PET-OMat-S (machine-learned potential) run on Li2MnSnSe4 in I-4, +1.5% biaxial strain in the (110) plane finished: mean atomic volume = 26.5 Å³/atom
r2SCAN run on Fr5BrClI3 in No. 1, P1 order with 40% unlike pairs finished: mean atomic volume = 56.4 Å³/atom
SCAN run on ScSn2TaO6 in No. 225 finished: reflectivity at 589 nm = 24.40 %, real refractive index (589 nm) = 2.952, imaginary part of the refractive index at 589 nm = 0.012, real refractive index (193 nm) = 1.993, imaginary part of the refractive index at 193 nm = 2.239
MACE-MPA-0 (machine-learned potential) run on MnFeCo2Ge2 in No. 26 (remark: doubtful: it relaxed to a cell whose proportions differ from the given one's by over 8%) finished: mean atomic volume = 12.3 Å³/atom
r2SCAN run on LaAuSb in P63/mmc finished: lattice constant a = 4.680 Å, cell length c = 17.17 Å, mass per unit volume = 9.334 g/cc, nearest-neighbor distance averaged over all atoms = 2.961 Å; vs observed: a = 4.638, c = 16.831 Å (YPtAs-type hexagonal, 298 K, synchrotron powder XRD)
SevenNet-0 (machine-learned potential) run on TaTiRu10 in No. 47 finished: ΔE_f = -0.13 eV atom⁻¹
LDA run on ZnMoF6 in No. 148 finished: largest local magnetic moment (spin contribution) = 1.596 Bohr magnetons
r2SCAN run on FePTe in No. 14 finished: incompressibility = 130 GPa
PET-OMat-S (machine-learned potential) run on HfFe2 in No. 227 (remark: without LO-TO splitting) finished: top zone-centre optical mode = 341 1/cm
HSEsol run on MnNi5Ga4 in No. 123 finished: D(E) averaged from about 0.2 eV below to about 0.2 eV above E_F = 0.278 states/eV per atom, spin polarisation near the Fermi level = -1.54 %, largest local magnetic moment (spin contribution) = 4.091 Bohr magnetons
MS-B86bl run on Ti2NbMn3 in No. 123, -2.25% uniaxial strain along [001] finished: reflectivity at 589 nm = 56.84 %, real refractive index (589 nm) = 5.120, imaginary part of the refractive index at 589 nm = 3.162, real refractive index (193 nm) = 0.729, imaginary part of the refractive index at 193 nm = 2.624
PET-OMAD-S+D3(BJ) (machine-learned potential) run on Ga2SeS in P-3m1 finished: ΔE_f = -0.62 eV atom⁻¹
PET-OMat-S (machine-learned potential) run on CePt4In in No. 216, +2% biaxial strain in the (001) plane finished: strain energy = 8.531 meV atom⁻¹, average in-plane normal stress (+ tensile, − compressive) = 3.488 GPa
HSE06 run on alpha-quartz GeO2 in P3121, -1% uniaxial strain along [0001] finished: lattice constant a = 5.078 Å, cell length c = 5.638 Å, mass per unit volume = 4.139 g/cc, nearest-neighbor distance averaged over all atoms = 1.735 Å, minimum distance from O to its nearest neighbors = 1.735 Å, d_max from O to its first coordination shell = 1.740 Å; vs observed: unstrained GeO2 (P3221): a = 4.989, c = 5.653 Å (single crystal, 295 K, single-crystal X-ray diffraction); unstrained GeO2 (hexagonal quartz-like, P3121): density = 4.28 g/cm³
PBEsol+DMFT run on gallium vanadate in No. 63, -1.5% uniaxial strain along [100] finished: largest screened d-shell local moment in the paramagnetic phase = 0.035 Bohr magnetons, max. d-shell μ_inst = 1.473 Bohr magnetons
HSE06+D3(BJ) run on ReW3Se7Te in No. 156 finished: elastic tensor component C33 = 90.96 GPa, elastic tensor component C44 = 33.43 GPa, Poisson's ratio (Hill) = 0.188